Benchmark for BaEr2NiO5 (Immm)

Volume: calculated: rigid-ion Morse (force field) 13.72 Å³/atom; r2SCAN+U 13.36 Å³/atom; PBE 13.58 Å³/atom; PBEsol 13.04 Å³/atom; SevenNet-0 (machine-learned potential) 13.7 Å³/atom; r2SCAN 13.48 Å³/atom; PET-OMat-S (machine-learned potential) 13.72 Å³/atom | expt.: 13.54 Å³/atom (diffraction); 13.47 Å³/atom (294 K, diffraction); 13.45 Å³/atom (diffraction); 13.53 Å³/atom (diffraction)